First-principles data

Compound & Space group & Case & Theory & Remark & Calculated band gap [eV] & measured \\
\hline
KRhF₆ & R3̄ & - & HISS & - & 3.04 & - \\
CaScLi₂Ga₂ & P3̄m1 & - & HSE06 & - & 0.00 & - \\
In₂BAlSb₄ & Pm & - & HSE06 & - & 0.00 & - \\
Sc₄AgAl₃ & Pmmm & - & HSE06 & - & 0.00 & - \\
Cs₂PbH₄ & I4/mmm & - & sX-LDA & - & 0.00 & - \\
ordered In₀.₅Al₀.₅P & R3m & +1% biaxial strain in the (11-20) plane & evGW0@r2SCAN & - & 1.98 & In0.5Al0.5P (alloy, F-43m): smallest direct gap = 2.69 eV (film, 5 K) \\
NbZr₂ & P6/mmm & on the lattice of HfZr2 & HSE06 & - & 0.00 & - \\
NbCoSi & F4̄3m & - & M06-SX & - & 1.80 & - \\
pyrite-type GeN₂ & - & - & PBEsol & - & 2.35 & - \\
ordered ZrGe₀.₅Si₀.₅O₄ & C2/m & - & HSE06 & - & 2.98 & - \\
scheelite-type lutetium orthovanadate & - & - & optB86b-vdW & - & 2.41 & LuVO4 (I41/amd): band gap = 3.8 eV (single crystal) \\
Ca₂MgPd₂ & C2/m & - & HSE06 & - & 0.00 & - \\
BiInSe₂ & R3m & on the lattice of YInSe2 & HSE06 & - & 0.58 & - \\
bismuth bromide & C2/m & - & PBE0 & - & 4.16 & - \\
beta-GaS & P63/mmc & -1.5% uniaxial strain along [0001] & r2SCAN50 & - & 4.49 & unstrained GaS (P63/mmc): band gap = 2.5 eV \\
YHfN2 & R-3m & - & r2SCAN+SOC & - & 0.00 & - \\
CaCdCu4O6 & Pmm2 & +3% biaxial strain in the (100) plane, other dimensions held & HSE12s & - & 0.00 & - \\
LaAu₄Ag₂ & I4/mmm & - & WC & - & 0.00 & - \\
ordered Sc₀.₅Ga₀.₅N & Pmmn & - & revPBE0+SOC & - & 3.40 & - \\
cubic perovskite BaNbO₃ & Pm3̄m & - & HSE06 & - & 0.00 & - \\
Pb₃Ge₃S₂Se₂Te₂ & Cm & - & GW (G0W0 from r2SCAN) & - & 0.94 & - \\
RbBaHgSb & F4̄3m & on the lattice of KBaHgSb & HSE06 & - & 1.20 & - \\
ordered Ti₀.₅Hf₀.₅O₂ & I4₁/a & on the lattice of TiGeO4 & DD-r2SCANH & - & 5.72 & Ti0.5Hf0.5O2 (orthorhombic, Pbcn): optical gap = 3.42 eV (film, annealed, indirect allowed transition, XPS Hf:Ti 0.38:0.62, optical absorption) \\
Ag₂GaAl₂ & P3̄m1 & - & HSE06 & - & 0.00 & - \\
In₂Sb & C2/m & - & PBEsol & - & 0.00 & - \\
4H-zinc sulfide & - & +1.6% uniaxial strain along [0001], other dimensions held & PBEsol+D3(BJ) & - & 1.93 & unstrained ZnS (4H, P63mc): band gap = 3.85 eV \\
Cu3N & Pm-3m & - & HSEsol & - & 0.80 & band gap = 1.75 eV \\
Na₂AgTlBr₂Cl₄ & P1 & - & PBEsol & - & 0.47 & - \\
Ag₂CaGeCl₆ & R3 & - & DD-RSH-CAM & - & 5.75 & - \\
SiC & P42/mnm & - & DD-r2SCANH & - & 3.34 & SiC (3C): band gap = 2.3 eV (indirect; same value listed for 0 K and room temperature) \\
GaSiSb & P3̄m1 & - & MS1 & doubtful: so small a gap may close between the k-points & 0.02 & - \\
ScInSb₂Te₆ & R3m & - & LAK & - & 0.00 & - \\